Calculated properties

Task: estimate the r2SCAN result for VCrGaN (P-3m1).
Answer: average volume per atom 11.7 Å³ per atom

Task: estimate the r2SCAN result for Ba5In2Al3Sn (P-6m2).
Answer: average volume per atom 33.9 Å³ per atom

Q: What does r2SCAN+rVV10 give for YbIF (P-62m)?
A: The average volume per atom is 32.6 Å³ per atom.

Task: estimate the r2SCAN result for Rh4Pd2Sn2B (I4/mmm).
Answer: average volume per atom 14.6 Å³ per atom

Task: estimate the r2SCAN result for NbVCo (Amm2).
Answer: average volume per atom 13.9 Å³ per atom

Q: What does r2SCAN+U give for Mn7V5O16 (P2_1/c)?
A: The average volume per atom is 11.2 Å³ per atom.

Q: What does r2SCAN give for La2PdO5 (I4/m)?
A: The average volume per atom is 15.1 Å³ per atom.

Q: What does r2SCAN give for Sr2Ag5Ga3 (P-4m2)?
A: The average volume per atom is 22.1 Å³ per atom.

Q: What does r2SCAN+U give for MnP4O11 (P-1)?
A: The average volume per atom is 13.1 Å³ per atom.
When it is measured, the volume is 12.91 Å³/atom (diffraction).

Q: What does r2SCAN+rVV10 give for KNa2TlI4 (P2/m)?
A: The average volume per atom is 37.5 Å³ per atom.

Task: estimate the r2SCAN+rVV10 result for Fr2Pd3US6 (Fmmm).
Answer: average volume per atom 26.8 Å³ per atom

Task: estimate the r2SCAN+rVV10 result for Cs3NaSb2 (C2/c).
Answer: average volume per atom 42.4 Å³ per atom

Task: estimate the r2SCAN+rVV10 result for C13H24N2O (P2/c).
Answer: average volume per atom 7.5 Å³ per atom

Task: estimate the r2SCAN+rVV10 result for Cs2PbS2 (P21/c).
Answer: average volume per atom 37.6 Å³ per atom

Task: estimate the r2SCAN result for IrGe13Si17P (Pm).
Answer: average volume per atom 20.9 Å³ per atom

Task: estimate the r2SCAN result for MoFeRh14 (P4/mmm).
Answer: average volume per atom 13.8 Å³ per atom

Task: estimate the r2SCAN+rVV10 result for Hf2Te3 (P2_1/m).
Answer: average volume per atom 27.8 Å³ per atom

Task: estimate the r2SCAN+U+rVV10 result for NaMn2InCl6 (C2/c).
Answer: average volume per atom 26.4 Å³ per atom

Q: What does r2SCAN give for LaMg5Pt2 (Immm)?
A: The average volume per atom is 21.8 Å³ per atom.

Task: estimate the r2SCAN result for YPdP (P6_3/mmc).
Answer: average volume per atom 18.8 Å³ per atom

Q: What does r2SCAN give for Fr2Rb3IO6 (C2/m)?
A: The average volume per atom is 21.3 Å³ per atom.

Task: estimate the r2SCAN result for Pd14AlSn (P4/mmm).
Answer: average volume per atom 15.1 Å³ per atom

Q: What does r2SCAN give for BaPdIn (P2_13)?
A: The average volume per atom is 31.4 Å³ per atom.

Task: estimate the r2SCAN result for Ba3Cu2Si4 (C2/m).
Answer: average volume per atom 25.3 Å³ per atom